We ran PET-OMat-S (machine-learned potential) on wurtzite cadmium(II) sulfide (P6_3mc, No. 186) and found that its V/N is 26.2 Å³ per atom. Experimentally, it has a volume of 25.12 Å³/atom (diffraction).

We ran PBE on Hg incorporated on the Al sublattice (Hg_Al) in ScZnAlO4 (R3m, No. 160) (1/4 substitution) (remark: doubtful: the moment doesn't fit the electron count, so bands are partly filled on this k-mesh) and found that its total magnetization of the cell is 0.875 μB and its maximum spin magnetic moment on a single atom is 0.182 μB.

When CoAgAl2 (P4/mmm, No. 123) is calculated with vdW-DF-C09, the electronic DOS in a window of about ±0.2 eV centered on the Fermi energy is 0.449 states/eV per atom, the average vF is 4.986 10⁵ m/s, the spin polarization P close to the Fermi level is -3.69 % and the maximum spin magnetic moment on a single atom is 0.341 μB.

When the (1 1 0) face of rock-salt strontium selenide (slab thickness = 8.8 Å) is calculated with r2SCAN, the E_surf is 0.80 J/m^2.

We ran r2SCAN on B incorporated on the Ge sublattice (B_Ge) (site 3 of 5) in ordered Si0.5Ge2.5N4 (Pm, No. 6) (1/10 substitution) (remark: doubtful: it includes the strain energy of another functional's geometry) and found that its energy of substitution is 0.55 eV.

When the (0 1 0) face of TiSi (titanium monosilicide) (Cmmm, No. 65) (slab thickness = 8.3 Å) is calculated with r²SCAN+rVV10 (remark: doubtful: it includes the strain energy of another functional's geometry), the E_surf is 1.42 J/m^2.

We ran PET-OMAD-S+D3(BJ) (machine-learned potential) on a neutral missing Pb atom (V_Pb) (8-fold site) in Pb3ZrTi2O9 (Pm, No. 6) (30-atom supercell, referenced to the pure elements) and found that its ΔEf is 4.24 eV.

When the (1 1 0) face of CoCuAl2 (P4/mmm, No. 123) (slab thickness = 4.0 Å) is calculated with r2SCAN, the net magnetization is 0.31 μB/atom.

When the (0 0 1) face of LiTiO2 (I4_1/amd, No. 141) (slab thickness = 8.4 Å) is calculated with PBEsol, the work function is 2.42 eV.

We ran r2SCAN on Sn2GeSiO8 (C2) (remark: doubtful: two programs disagree under PBEsol) and found that its a is 7.124 Å and its unit cell dimension b is 7.115 Å.

We ran LDA on the (0 1 0) face of ordered W0.5Mo0.5 (Cmmm, No. 65) (slab thickness = 13.4 Å) and found that its computed bandgap is 0.00 eV.

We ran revPBE on the (0 1 0) face of TiNbSiGe (Cm, No. 8) (slab thickness = 9.1 Å) and found that its electronic DOS in a window of about ±0.2 eV centered on the Fermi energy is 0.533 states/eV per atom.

We ran HSE06 on ScGaIn2O6 (R3, No. 146) and found that its computed bandgap is 3.76 eV.

When the (1 1 0) face of orthorhombic tridymite (silicon dioxide) (C222_1, No. 20) (slab thickness = 4.4 Å) is calculated with PBE, the average nearest-neighbor distance is 1.648 Å, the extent of the slab's atomic coordinates along the surface normal is 2.292 Å and the smallest interatomic separation is 1.628 Å.

When ordered Sr0.5Ca0.5F2 (R-3m, No. 166) is calculated with PET-MAD-S 1.6 (machine-learned potential), the V/N is 14.9 Å³ per atom.

When InGa2Se2S (Cm, No. 8) is calculated with PBE, the computed Eg (direct) is 0.792 eV.

We ran HSE06 on the (1 0 0) face of ordered NbAs0.5P0.5 (Pmm2, No. 25) (slab thickness = 15.2 Å) and found that its computed bandgap is 0.00 eV.

When the (101) surface of L10 PdZn (P4/mmm) (13.3 Å film) is calculated with LDA (remark: doubtful: it includes the strain energy of another functional's geometry), the E_surf is 1.59 J/m^2.

When the (001) surface of marcasite FeTe2 (Pnnm) (3.9 Å film) is calculated with PBE (remark: doubtful), the work function is 4.62 eV.

We ran LDA on neutral H at an interstitial site (H_i) in CdO (cadmium(II) oxide) (F-43m, No. 216) (O-rich limit, 32-atom supercell) (remark: doubtful: it includes the strain energy of another functional's geometry) and found that its ΔEf is -1.13 eV.

We ran PBE on the (10-10) surface of TiPdGe (P-62m) (3.8 Å film) and found that its electronic DOS in a window of about ±0.2 eV centered on the Fermi energy is 1.308 states/eV per atom.

When Ta3TiSi8 (C222) is calculated with LAK, the electronic DOS in a window of about ±0.4 eV centered on the Fermi energy is 0.274 states/eV per atom.

We ran PBE+U on the (110) surface of Cs2NiO2 (I4/mmm) (6.2 Å film) and found that its EA is 0.74 eV.

When HfGeSi (F222, No. 22) is calculated with PBE, the electronic DOS in a window of about ±0.4 eV centered on the Fermi energy is 0.307 states/eV per atom.

When CsSrBrCl2 (P4mm) is calculated with PET-MAD-S 1.6 (machine-learned potential) (remark: doubtful: the cell and its end members may not have kept one structure), the energy of mixing ΔE_mix (reference states: CsSrCl3 and CsSrBr3, both in space group Cm) is -0.248 meV atom⁻¹.

When Nb substituting for W in WMoO6 (Pc) (1 in 4) is calculated with r²SCAN+rVV10 (remark: doubtful: the moment doesn't fit the electron count, so bands are partly filled on this k-mesh), the computed largest spacing between adjacent energy levels near the Fermi level is 1.731 eV and the computed energy gap between occupied and unoccupied states is 0.000 eV.

We ran PET-MAD-S 1.6 (machine-learned potential) on the (0 1 0) face of TiNbCN (C2/m, No. 12) (slab thickness = 6.1 Å) and found that its E_surf is 3.12 J/m^2.

We ran PET-MAD-S 1.6 (machine-learned potential) on neutral H at an interstitial site (H_i) in Ge (germanium) (P4_32_12, No. 96) (24-atom supercell, referenced to the pure elements) and found that its ΔEf is 0.72 eV.

When the (110) surface of MgCdSe2 (Pmn21) (7.6 Å film) is calculated with HSE06@PBE, the computed Eg (direct) is 1.966 eV.

When Nb incorporated on the Mo sublattice (Nb_Mo) in ordered Mo0.25W0.75 (I4/mmm, No. 139) (biaxial ε∥ = +1% on (001), 12.5% Nb) is calculated with PBEsol, the electronic DOS in a window of about ±0.4 eV centered on the Fermi energy is 0.489 states/eV per atom.

When Mg6P2SbAs (C2/m, No. 12) is calculated with PBE+D3(BJ), the heat of formation is -0.40 eV per atom.

When neutral H at an interstitial site (H_i) in CV2 (P-3m1, No. 164) (27-atom supercell at +2.25% equibiaxial strain parallel to (0001), C-rich growth conditions) is calculated with PBE (remark: doubtful: it includes the strain energy of another functional's geometry), the ΔEf is -0.53 eV.